When ordered Hf$_{0.75}$Ti$_{0.25}$O$_{2}$ [P-1] is calculated with HSE06 hybrid DFT, the calculated smallest direct gap is 4.66 eV and the calculated band-gap energy (incl. SOC) is 4.59 eV.
When In$_{2}$GeS [I-42d] is calculated with HSE06 hybrid DFT, the calculated smallest direct gap is 0.61 eV and the calculated band-gap energy (incl. SOC) is 0.59 eV.
When Ga$_{2}$SnTe [I-42d] is calculated with HSE06+D3, the calculated smallest direct gap is 0.88 eV, the calculated band-gap energy (incl. SOC) is 0.68 eV, the ρ$_{calc}$ is 5.58 g/cm³ and the energy relative to competing phases is 46 meV per atom.
We ran HSE06 hybrid DFT on LiZnAs [P4/nmm] and found that its calculated smallest direct gap is 1.70 eV and its calculated band-gap energy (incl. SOC) is 1.36 eV. Measurements on LiZnAs (F-43m) find a band gap of 1.51 eV (300 K, optical absorption edge).